Formula  Symmetry  Case  Functional  Result  observed
chalcopyrite MgSiAs2  I-42d  -  HISS  calculated band gap by HISS 2.07 eV; calculated excess of the least direct gap over the band gap by HISS 0.00 eV  band gap = 1.83 eV
NbO2F  Cc  -  r²SCAN  energy of formation -3.06 eV/atom  -
alpha-Hf2O(PO4)2  C2/m  -  the Bethe-Salpeter equation for an X-ray absorption spectrum (on r2SCAN's bands)  cross-section at the first peak of the O K edge by the Bethe-Salpeter equation 0.87 Mb  -
AgCd2AlO4  Pmn2_1  -  B3LYP  volume 15.0 Å³/atom  -
ZrTi2  P6/mmm  -  r²SCAN  volume 19.6 Å³/atom  -
FeCo5Ga4  R-3m  wavelength: 555, thickness: 200  r²SCAN  yellowness b* 7; chroma C* 9; share of sunlight that a flat surface absorbs 42 %; transmittance of daylight through a film 200 nm thick 0.00 %; width of the hyperbolic range of photon energy 0.04 eV; contrast of the reflectance between polarisations at 555 nm 7 points  -
SrAl2H2  P-3m1  -  r²SCAN  root-mean-square Fermi velocity 5.03 10⁵ m/s; plasma frequency along a 1.47 eV; plasma frequency along b 1.47 eV; plasma frequency along c 1.17 eV  -
Mo3Re2C  P4_132  -  r²SCAN  volume 13.7 Å³/atom  -
CuAl3As2Se2  P-4m2  -  Slack's formula on r2SCAN's elastic constants  lattice thermal conductivity at 300 K by Slack's formula 6.1 W/(m K)  -
YMoN3  C2/c  -  HSE06 with spin-orbit coupling where it matters, at 300 K  density-of-states mass of the electrons in HSE06 2.73 mₑ  -
Li3Au13  Im-3m  -  r²SCAN  net moment 0.00 μB/atom  -
SrCdSnSe4  Ama2  -  HSE06  density-of-states mass of the holes in HSE06 1.18 mₑ; complexity factor of the holes in HSE06 1.4; hole mass in HSE06, in the lightest direction 0.64 mₑ; hole mass in HSE06, in the heaviest direction 1.30 mₑ; least vertical distance from the holes' band to the next, near its edge, in HSE06 0.07 eV; assured complexity factor of the holes in HSE06 1.2  -
Hf3Ru2  P4/mmm  -  r²SCAN  shear modulus 93 GPa; Young's modulus 235 GPa  -
Sc3AlC4  Immm  -  r²SCAN  net moment 0.00 μB/atom  -
Rb2SiAs2  Ibam  -  AMSET without the carriers' screening of phonons (r2SCAN's bands fitted to HSE06's, with spin-orbit coupling)  mobility of electrons at 600 K by AMSET 6 cm²/(V s); peak power factor with electrons at 600 K by AMSET 9.4 μW/(cm K²); Seebeck coefficient with 10¹⁹ electrons per cm³ at 600 K by AMSET -447 μV/K; peak figure of merit with electrons at 600 K for an assumed lattice 0.33; mobility of electrons at 600 K by AMSET along the second-best axis 4 cm²/(V s); rate at which polar phonons scatter electrons in the pure crystal at 600 K 353.5 per ps  -
AgHgF6  P-1  -  r²SCAN  energy of formation -1.21 eV/atom  -
β-potassium chromate  -  (010)-oriented surface, nonmagnetic calculation  r²SCAN  surface energy 0.32 J/m2  -
LiAgAl2Se4  I-4  -  Boltzmann equation in r2SCAN  share of the lattice thermal conductivity that is tunnelling between modes in r2SCAN at 300 K 4.16 %; ratio of the best direction's lattice thermal conductivity to the worst's at 300 K by the Boltzmann equation in r2SCAN 1.09; lattice thermal conductivity in its worst direction at 300 K by the Boltzmann equation in r2SCAN 2.27 W/(m K); mean width of the phonons, as a share of their frequency, in r2SCAN at 300 K 2.6 %; mean lattice thermal conductivity at 300 K by the Boltzmann equation in r2SCAN 2.41 W/(m K)  -
Sc7Ru2Te2  Imm2  -  r²SCAN  density 5.30 g/cm³; energy above competing phases 21 meV/atom; cohesive energy 4.87 eV/atom; states at Fermi level 0.54 per eV per atom  -
MnZr2O6  C2/m  -  r2SCAN+U  volume 10.7 Å³/atom  -
arsenic trisulfide (As2S3)  Pnma  -  perturbation theory (r2SCAN)  electronic permittivity, as AMSET was given it 10.5  -
La5InTe4  I4/m  -  r2SCAN+rVV10  volume 34.2 Å³/atom  -
silver orthosilicate (Ag4SiO4)  P4_2/n  -  HSE06  calculated band gap 1.86 eV  -
Cu2CdGeTe3Se  Cm  (001)-oriented surface  r2SCAN+rVV10  surface energy 0.45 J/m2  -
chiolite-type K5V3F14  -  -  r2SCAN+U  energy of formation -3.21 eV/atom  -
Ta3Cr8Al  P3m1  (0001) surface, no spin  r²SCAN  surface energy 3.08 J/m2  -
tristrontium aluminate (Sr3Al2O6)  R-3m  element: O  HSE06, with a core hole  range of the O 1s binding energies over the sites in HSE06 1.23 eV  -
CaZn7O8  P3m1  -  r2SCAN, for one domain at 0 K  size of the longitudinal piezoelectric coefficient d along c 16.2 pC/N  -
NiAs2O4  P42/mbc  -  r2SCAN+U  calculated Kane energy of the transition across the least direct gap 0.00 eV; calculated height of the onset of absorption above the band gap 0.37 eV; birefringence at 589 nm 0.108; refractive index at 589 nm 2.16  -
Y3AlO6  Cmc2_1  -  strained cells' levels (r2SCAN, without spin-orbit coupling)  electrons' deformation potential 2.0 eV  -
ZnIn2SnP4  I-42m  -  HSE06+D3  net moment 0.00 μB/atom  -
Ni2Co(PO4)2  P2_1  -  r2SCAN+U  largest longitudinal piezoelectric strain coefficient 0.5 pC/N; largest longitudinal piezoelectric stress coefficient 0.08 C/m²; largest transverse coefficient e31,f of a clamped film 0.22 C/m²; hydrostatic piezoelectric coefficient 0.2 pC/N; least principal strain coefficient in a field along the polar axis -0.76 pC/N; largest piezoelectric shear coefficient 2.1 pC/N  -